DFT-HSE06 predicts that CuAu-I ordered InGaAs2 (P-4m2) (-0.8% biaxial strain in the (001) plane) has a calculated smallest direct gap of 0.702 eV. Measurements on unstrained Ga0.5In0.5As (alloy, F-43m) find a band gap of 0.75 eV. DFT (LDA) gives In2S3 (No. 166) (constrained to the Sb2S3 lattice) a K0 of 22 GPa. In the lab, In2S3 (I41/amd) shows a bulk modulus of 63 GPa (powder, high-pressure X-ray diffraction). PBE+D3 gives Li4SrSe2I2 (No. 123) a lowest optical phonon frequency at Γ (imaginary shown as negative) of 18.37 cm-1. PET-OMAD-S (machine-learned potential) predicts that sulvanite-type Cu3TaS4 has a formation energy per atom of -0.63 eV/atom. DFT (LDA) predicts that KTlTeCl6 (No. 131) (P = 3 GPa) has a cell length a of 6.707 angstrom, a c-axis lattice parameter of 9.481 angstrom, a density of 4.546 g/cm3, a mean nearest-neighbor separation of 2.682 angstrom, a shortest bond length from K to its first coordination sphere of 3.349 angstrom and a longest K–neighbour distance in the first coordination sphere of 3.355 angstrom. PET-OMat-S (machine-learned potential) predicts that BiNbO4 (No. 65) has a cell volume per atom of 14.7 Å³ per atom. Experiment gives BiNbO4 (P-1) a volume of 13.55 Å³/atom (diffraction). DFT-PBE predicts that Sr2RuO2S2 (No. 44) has a cell volume per atom of 18.5 Å³ per atom. HSE06@PBE predicts that In3GaP4 (P-4m2) (-0.8% biaxial strain in the (001) plane) has a calculated smallest direct gap of 1.325 eV. Experiment gives In0.75Ga0.25P (P63mc) a band gap of 1.6 eV (nanostructure, 10 K, photoluminescence assigned to band-to-band emission). DFT-r2SCAN predicts that Ag3CuPd2Sn2 (Pm) has a formation energy per atom of -0.15 eV/atom. EAM (force field) gives PtPd (I41/amd) (+3.6% shear strain between [001] and [110]) an E(ε) − E(0) of 5.259 meV/atom and a τ of 3.148 GPa. PBE+U gives BaMn2Sb2O8 (No. 148) a cell volume per atom of 15.6 Å³ per atom. DFT-PBE gives Sn2ZnO3 (No. 67) a DOS within ~0.4 eV of EF of 0.045 states/eV per atom. DFT-HSE06 gives Pb3Ti2SnO9 (No. 99) (+2% (100) biaxial strain) a calculated smallest direct gap of 3.565 eV. GW (G0W0 from PBEsol) predicts that ZrPtSi (No. 216) has a calculated VBM–CBM gap of 1.69 eV. DFT-PBE predicts that Co2Ni2Cu (No. 166) has a magnetic moment of 0.88 Bohr magnetons per atom. DFT-PBEsol gives AgAl (No. 187) a DOS within ~0.2 eV of EF of 0.241 states/eV per atom and an average electron speed at the Fermi level of 9.846 10⁵ m/s. DFT-PBEsol gives LiTaO3 (Pnma) a cell length a of 5.072 angstrom, a b-axis lattice constant of 8.535 angstrom, a c-axis lattice parameter of 4.693 angstrom, a density of 7.711 g/cm3, a mean nearest-neighbor separation of 1.927 angstrom and a shortest distance between tantalum and a neighbouring atom of 1.919 angstrom. Measurements on LiTaO3 (trigonal, R3c) find a density of 7.45 g/cm³ (single crystal, 298 K). AM05 predicts that Nb2AsP (No. 44) (+2% (001) biaxial strain) has an E(ε) − E(0) of 14.05 meV/atom and an average in-plane normal stress (+ tensile, − compressive) of 6.902 GPa. PET-OMAD-S+D3(BJ) (machine-learned potential) gives Pb3LaTa3O12 (No. 160) (ε_[0001] = +1%, uniaxial) an E(ε) − E(0) of 0.627 meV/atom and a σ_uniaxial (tensile > 0) of 1.565 GPa. DFT-PBEsol predicts that HfZrC2 (No. 123) (ε_[001] = -1.2%, uniaxial) has a cell volume per atom of 12.4 Å³ per atom. r2SCAN+rVV10 predicts that L12 ScIn3 (remark: doubtful) has an average electron speed at the Fermi level of 6.109 10⁵ m/s. DFT-r2SCAN predicts that Ga2AlAs2Sb (Imm2) (-2.25% uniaxial strain along [100], other dimensions held) has a mean nearest-neighbor separation of 2.479 angstrom, a shortest bond length from Ga to its first coordination sphere of 2.453 angstrom and a longest Ga–neighbour distance in the first coordination sphere of 2.584 angstrom. RPBE gives Zr3GeSn2 (No. 8) a calculated VBM–CBM gap of 0.00 eV. optB88-vdW gives LiMgSb (P4/nmm) a formation energy per atom of -0.55 eV/atom. SevenNet-0 (machine-learned potential) predicts that Cd2STe (No. 156) has a cell volume per atom of 31.1 Å³ per atom. DFT-PBEsol gives YGaAl4N6 (No. 8) (+3% (100) biaxial strain) a calculated smallest direct gap of 2.506 eV. PBE+D3(BJ) predicts that BiTaO2Se2 (No. 156) has a DOS within ~0.2 eV of EF of 0.754 states/eV per atom. mBJ gives scheelite-type AgTcO4 (P = 3 GPa) an electron effective mass m* of 2.05 mₑ. DFT-r2SCAN predicts that Pd2GeSi (No. 4) (remark: doubtful: it relaxed to a cell whose proportions differ from the given one's by over 8%) has a formation energy per atom of -0.31 eV/atom. DFT-PBE gives Y3Sc4N7 (No. 8) (-1% (001) biaxial strain) (remark: doubtful: the gap is so narrow that the bands may be crossed or inverted) a calculated VBM–CBM gap of 0.05 eV. PET-MAD-S 1.6 (machine-learned potential) predicts that HfTaW2Mo2 (No. 44) has a K0 of 198 GPa. DFT-PBE predicts that Ga5Sb4Bi (No. 119) has a density of 5.656 g/cm3, a mean nearest-neighbor separation of 2.705 angstrom, a cell length a of 4.430 angstrom, a c-axis lattice parameter of 31.25 angstrom and an average distance from the Ga site to its 4 nearest neighbors of 2.711 angstrom.